First-principles data

PET-OMAD-S+D3(BJ) (machine-learned potential) predicts that rock-salt NaBr [#225] (under 2 GPa pressure) has a volume of 22.9 Å³/atom. Measurements on NaBr (Fm-3m) at ambient pressure find a volume of 26.64 Å³/atom (diffraction).
HSE06@PBE predicts that PbCdSSe [#156] (ε_[11-20] = -0.5%, uniaxial) has a theoretical minimum direct band gap of 1.359 eV.
PBE gives Na3Li3Sb2 [#156] a bulk modulus of 22 GPa.
HSE06 predicts that pyrite-type SnO2 [#205] has a theoretical minimum direct band gap of 2.493 eV. When SnO2 (P42/mnm) is measured, the band gap is 3.6 eV (n-type).
PBEsol gives K3Mo2O7Br [#194] a lowest optical-branch frequency at the BZ center (negative for an imaginary mode) of 28.49 cm⁻¹, a ⟨ε_∞⟩ of 3.047, an orientationally averaged refractive index in the long-wavelength limit of 1.746 and a birefringence (n_e − n_o) of 0.040.
PBEsol gives zinc-blende AlSb a ρ of 4.228 g/cm^3, a mean NN distance of 2.667 Å, a length of lattice vector a of 6.160 Å and an average of the 4 shortest interatomic distances from the Al site of 2.667 Å. When it is measured, the density is 4.26 g/cm³ (300 K) and a = 6.13 Å (single crystal, 300 K).
PBE gives Mg4MnO5 [#166] (+1.6% [0001] uniaxial strain, lateral dimensions fixed) a net spin moment of 0.50 μ_B/atom.
PW91 gives a sheet of HfZrTe2Se2 (-0.8% biaxial strain in its plane) (remark: doubtful) a vacuum work function of 4.93 eV.
PBEsol predicts that PtNiAl3 [P3m1] (+1% biaxial strain in the (0001) plane) has a mean density of states in a window of roughly ±0.2 eV centred on E_F of 0.217 states/eV per atom.
PBE predicts that Ni2TiO4 [Fd-3m] has a m_e* of 2.60 m_0.
PBE+D3(BJ) gives WS2 [#194] a theoretical minimum direct band gap of 1.830 eV. In the lab, it shows a smallest direct gap of 2.0 eV (300 K, A exciton transition energy, exciton binding not added).
PBE predicts that Al2PAs [R3m] has a m_e* of 0.32 m_0.
WC gives Bi2FeAlO6 [#146] ((0001) plane strained biaxially by +1.5%) a maximum local spin moment of 3.711 Bohr magnetons.
PBEsol predicts that Pb2TiZrO6 [#124] (remark: without LO-TO splitting) has an ω_max(Γ) of 812 cm⁻¹.
r2SCAN predicts that Cu4ICl3 [#215] ((111) plane strained biaxially by -1%) has a length of lattice vector a of 5.513 Å, a ρ of 4.832 g/cm^3, a mean NN distance of 2.355 Å, a shortest bond length from I to its first coordination sphere of 2.559 Å, a first-shell I bond distance (max.) of 2.564 Å and a strain perpendicular to the (111) plane of 1.081 %.
PBE predicts that Ge3Hf3N8 [R3] has a m_e* of 0.32 m_0.
LDA gives CoRhAs [#189] a net spin moment of 0.35 μ_B/atom.
LDA predicts that AlB5N6 [P-62m] has a volume of 9.3 Å³/atom.
PBEsol predicts that Si7C [#215] has a length of lattice vector a of 5.162 Å, a ρ of 2.519 g/cm^3 and a mean NN distance of 2.122 Å.
PET-OMAD-S+D3(BJ) (machine-learned potential) predicts that Ga2ScAlO6 [#1] has a volume of 10.6 Å³/atom.
PBE gives ZrS [P4/nmm] (+2% biaxial strain in the (100) plane, other dimensions held) a mean density of states in a window of roughly ±0.2 eV centred on E_F of 0.657 states/eV per atom, an average electron speed at the Fermi level of 5.045 10⁵ m/s, a strain energy per atom of 9.582 meV per atom and a half-trace of the in-plane stress tensor (compression negative) of 4.117 GPa.
PBE predicts that PtZnGa2 [#164] has a lowest optical-branch frequency at the BZ center (negative for an imaginary mode) of 80.75 cm⁻¹.
EAM (force field) predicts that WMo2 [#164] (+2.4% [0001] uniaxial strain, lateral dimensions fixed) has a lowest optical-branch frequency at the BZ center (negative for an imaginary mode) of 159.3 cm⁻¹.
LAK gives KInOSe [#25] (ε_[100] = -2.4%, uniaxial) a theoretical VBM–CBM gap of 0.00 eV.
PBE predicts that WC-type MoN [#187] has a mean density of states in a window of roughly ±0.2 eV centred on E_F of 0.559 states/eV per atom and an average electron speed at the Fermi level of 6.159 10⁵ m/s.
PBE gives Co4HfZrGe4 [#65] a ΔH_f of -0.44 eV/atom.
r2SCAN gives CsMnI3 [#194] ((0001) plane strained biaxially by -1.2%) a maximum local spin moment of 4.457 Bohr magnetons, a strain energy per atom of 1.245 meV per atom and a half-trace of the in-plane stress tensor (compression negative) of -0.393 GPa. Experiment gives unstrained CsMnI3 (P63/mmc) an ordered moment of 3.7 μB (powder, for Mn, neutron diffraction).
LDA predicts that SnMoS4 [#8] has a mean density of states in a window of roughly ±0.2 eV centred on E_F of 0.325 states/eV per atom.
PBEsol gives CoAg [#166] (ε_[0001] = +2.25%, uniaxial) a net spin moment of 0.85 μ_B/atom.
PBE+U predicts that AgCoMnO4 [#62] has a theoretical band gap on the k-point mesh, which may exceed the true gap (0 if below 0.1 eV) of 0.57 eV.
MACE-MPA-0 (machine-learned potential) gives AuCu3Sn4 [#10] a lowest optical-branch frequency at the BZ center (negative for an imaginary mode) of 30.40 cm⁻¹.
PET-MAD-S 1.6 (machine-learned potential) predicts that nickeline (NiAs) [P63/mmc] has a lowest optical-branch frequency at the BZ center (negative for an imaginary mode) of 113.6 cm⁻¹.